Simulation summary

When Fe2RuZn3 (space group P4/mmm) (on the lattice of Fe2RuAl3) is calculated with PBEsol, the lowest zone-center optical phonon frequency (negative if imaginary) is 132.2 cm^-1. We ran PBEsol+DMFT on NbSi (space group Fm-3m) and found that its maximum PM-phase persistent d-shell moment is 0.116 μ_B, its maximum short-time (τ = 0) d-shell moment is 1.717 μ_B and its quasiparticle mass enhancement 1/Z is 1.090. When MgScPtRh (space group F-43m) is calculated with optPBE-vdW, the V/N is 16.5 A^3/atom. We ran r²SCAN on LaY4LiS8 (space group I-4) and found that its formation energy is -2.33 eV/atom. When tetragonal YNbO4 is calculated with PBEsol, the V/N is 12.1 A^3/atom. As measured, YNbO4 (C2/c) has a volume of 12.36 Å³/atom (diffraction). We ran r2SCAN+SOC on PdPtAgIn (space group I4/mmm) and found that its V/N is 16.7 A^3/atom. When AgNS3 (space group R3m) is calculated with r²SCAN, the highest zone-center phonon frequency of the computed cell is 847.9 cm^-1. When Cd2ScGe (space group P4/mmm) is calculated with PET-OMat-S (machine-learned potential) (remark: without LO-TO splitting), the highest-frequency Γ mode without LO–TO splitting is 199 cm^-1. When AuPS2 (space group Pm) (-1% isotropic strain within the (100) plane) is calculated with vdW-DF2, the V/N is 24.9 A^3/atom. When Hf2Ti2O (space group P4/mmm) is calculated with HSE06, the lowest zone-center optical phonon frequency (negative if imaginary) is 124.8 cm^-1. We ran SCAN+rVV10 on BaCaSbH (space group P-6m2) and found that its V/N is 28.2 A^3/atom. We ran r2SCAN+rVV10 on Sc2In2C (space group R-3m) and found that its electronic density of states near the Fermi level (within about 0.2 eV) is 0.440 states/eV per atom. When ordered Sn0.5Ge0.25Si0.25 (space group P3m1) is calculated with GFN1-xTB (tight binding), the lowest zone-center optical phonon frequency (negative if imaginary) is 16.81 cm^-1. We ran HSE06+D3(BJ) on ZrTiSnS6 (space group P3m1) and found that its bulk modulus K is 46 GPa. We ran HSE06 on hR24-WB3 (space group R-3m) and found that its formation energy is -0.31 eV/atom. When CuH4WNS4 (space group I-4) is calculated with r2SCAN+rVV10 (remark: doubtful: it includes the strain energy of another functional's geometry), the formation energy is -0.53 eV/atom.